Calculated properties

BaSi₂S₅ (P31m) was studied in DFT-r2SCAN, where its mean atomic volume equals 23.7 Å3/atom.
Within PBEsol+DMFT at 600 K with a fixed double counting, paramagnetic, barium vanadium sulfide (BaV₃S₆) (P3̄1m) (double counting: fixed, kelvin: 600) is found to have an energy gap from paramagnetic DMFT of 0.0 eV, a mass enhancement m*/m from DFT+DMFT of 2.5, a Sommerfeld constant per formula unit calculated within DMFT of 44.0 mJ/(mol K²), a largest screened local moment along one axis from paramagnetic DMFT of 1.4 μB and a largest equal-time local moment ⟨m_z²⟩^(1/2) from dynamical mean-field theory (DMFT) of 2.15 μB.
Within r²SCAN+rVV10, VSi₂O₆ (P1̄) is found to have a formation energy from the elements of -2.90 eV/atom.
Within DFT-r2SCAN, gadolinium iridium silicide (GdIrSi) (Pnma) is found to have a magnetization M of 2.40 μ_B/atom.
Within DFT (LDA), As2O3 (P-1) is found to have a theoretical density of 4.10 g/cm3. Experiment gives As2O3 (arsenolite, Fd-3m) a density of 3.89 g/cm³ (molecular As4O6 form).
Within DFT-PBE, barium chromium fluoride (BaCrF₄) (I4/mcm) is found to have a formation energy from the elements of -3.08 eV/atom.
uranium manganese germanide (UMn₂Ge₂) (I4/mmm) was studied in DFT-r2SCAN, where its mean atomic volume equals 18.2 Å3/atom. In experiments on it, the volume is 17.12 Å³/atom (diffraction).
YOCl (R3̄m) was studied in optB86b-vdW, where its mean atomic volume equals 19.1 Å3/atom. In the lab, YOCl (P4/nmm) shows a volume of 16.75 Å³/atom (diffraction).
iron nitride (Fe₃N₂) (Pnma) was studied in DFT-r2SCAN (remark: the magnetic order is undecided), where its maximum magnetic moment on an individual atom equals 2.98 μB, its magnetisation μ_0M equals 2.16 T, its magnitude of the spin polarization at the Fermi level equals 2 % and its FM stabilisation energy against the most favourable competing order equals 3 meV per magnetic atom.
copper fluoride (CuF₂) (Pbca) was studied in DFT-PBEsol, where its energy width W of the d bands nearest the Fermi level equals 1.26 eV, its largest hopping integral in the frontier d bands equals 0.133 eV, its number of dimensions spanned by the strong hopping paths equals 2 and its energy spread of the frontier d-orbital levels equals 0.00 eV.
In2NbS2 (R3m) was studied in DFT-r2SCAN, where its magnetization M equals 0.00 μ_B/atom.
barium titanium phosphide (Ba₄TiP₄) (P4̄3n) was studied in DFT-r2SCAN, where its calculated lowest direct bandgap equals 1.33 eV.
Within DFT-r2SCAN, sodium lutetium tungsten oxide (NaLuW₂O₈) (P3̄m1) is found to have a magnetization M of 0.00 μ_B/atom.
Within r²SCAN+U+rVV10, CrOF₂ (Cc) is found to have a magnetization M of 0.50 μ_B/atom.
niobium vanadium chloride (NbVCl₆) (R3) (double counting: following, kelvin: 600) was studied in PBEsol+DMFT at 600 K, paramagnetic, where its largest screened local moment along one axis from paramagnetic DMFT equals 3.0 μB and its largest equal-time local moment ⟨m_z²⟩^(1/2) from dynamical mean-field theory (DMFT) equals 3.07 μB.
CaCoO2 (R-3m) was studied in r²SCAN+U, where its maximum magnetic moment on an individual atom equals 2.65 μB, its magnetisation μ_0M equals 0.00 T and its FM stabilisation energy against the most favourable competing order equals -1 meV per magnetic atom.